Within rev-vdW-DF2, WHf2SiO8 (space group P3m1) is found to have a formation energy of -2.67 eV/atom.
LaYAl2O6 (space group I-42m) was studied in r2SCAN, where its volume equals 10.5 Å³/atom.
Within r2SCAN, SrPbZr2O6 (space group Pmm2) (on the lattice of CaPbZr2O6) (remark: doubtful) is found to have a mean electron effective mass of 0.95 m_e.
ordered Si0.875Ge0.125 (space group P-43m) was studied in r2SCAN, where its volume equals 20.4 Å³/atom.
Na2Zn2O3 (space group P43212) ((100) in-plane biaxial strain of -1%) was studied in PET-OMat-S+D3(BJ) (machine-learned potential), where its volume equals 12.8 Å³/atom. When unstrained Na2Zn2O3 (P21/c) is measured, the volume is 12.91 Å³/atom (diffraction).
Within r2SCAN, ordered Hf0.25Zr0.25Ti0.5O2 (space group Cm) (-2% strain applied along the [010] axis) is found to have an energy relative to the unstrained cell of 3.606 meV/atom and a uniaxial stress, positive in tension of -4.288 GPa.
Within SevenNet-l3i5 (machine-learned potential), RuNiAl3 (space group I4mm) ((110) in-plane biaxial strain of -1%) is found to have an energy relative to the unstrained cell of 1.955 meV/atom and a mean in-plane stress, positive in tension of -2.367 GPa.
TiVFe2 (space group P4/mmm) was studied in PBEsol, where its formation energy equals -0.31 eV/atom.
antifluorite K2O (space group Fm-3m) (+0.8% uniaxial strain along [111]) was studied in TPSS, where its calculated band gap equals 2.24 eV.
Within revPBE, TiSiC2 (space group P3m1) is found to have a calculated band gap of 1.15 eV.
Ge2VSbTe5 (space group P3m1) ((0001) in-plane biaxial strain of +0.8%) was studied in r2SCAN, where its density of states within about 0.2 eV of the Fermi level equals 0.394 states/eV per atom, its spin polarisation near the Fermi level equals 84.05 % and its largest spin moment on one atom equals 2.328 μB.
bismuth antimonide (BiSb) (space group P63/mmc) was studied in TPSS (remark: doubtful), where its density of states within about 0.2 eV of the Fermi level equals 0.450 states/eV per atom.
Within HSE06@PBE, Bi4NO4Br (space group C2/m) is found to have a calculated band gap of 1.25 eV.
rock-salt AgCl (space group Fm-3m) (+2% biaxial strain in the (001) plane) was studied in PET-OMat-S (machine-learned potential), where its volume equals 22.3 Å³/atom. As measured, unstrained AgCl (Fm-3m) has a volume of 21.33 Å³/atom (diffraction).
Within PBE, VCoSi (space group F-43m) is found to have a bulk modulus of 192 GPa.
Within PBEsol, Cs2BaSnI6 (space group P4/m) ((001) in-plane biaxial strain of +0.5%) is found to have a strain normal to the (001) plane of -0.187 %.
Within LDA, Ca2LaCP (space group P4mm) (6 GPa) is found to have a density of states within about 0.2 eV of the Fermi level of 0.313 states/eV per atom.
Within PET-OMat-S+D3(BJ) (machine-learned potential), In3V3N8 (space group P-6) is found to have a formation energy of -0.24 eV/atom.
BaPbNb2O6 (space group P4/mmm) (P4/mmm configuration, 33% heteroatomic pairs) was studied in SevenNet-0 (machine-learned potential), where its volume equals 14.1 Å³/atom.
Within PBE, Ti6Ni7Ga16 (space group Fm-3m) is found to have a density of states within about 0.4 eV of the Fermi level of 0.431 states/eV per atom.
HfPtSi (space group Pnma) ((001) in-plane biaxial strain of +3.6%) was studied in r²SCANh, where its calculated band gap equals 0.00 eV.
ordered Ga0.8Al0.2P (space group R3m) (at the lattice parameters of In4AlP5) was studied in PBE, where its mean distance to the nearest neighbour equals 2.537 Å and its mean distance from the Ga site to its 4 nearest neighbours equals 2.543 Å.
rutile (titanium dioxide) (uniaxial [001] strain of +2.4%, laterally clamped) was studied in HSEsol, where its calculated smallest direct gap equals 3.195 eV. In the lab, unstrained TiO2 (rutile, P42/mnm) shows a smallest direct gap of 3.2 eV.
Within PBE, wurtzite zinc sulfide ((0001) in-plane biaxial strain of +1%) is found to have an energy relative to the unstrained cell of 1.521 meV/atom and a mean in-plane stress, positive in tension of 1.384 GPa.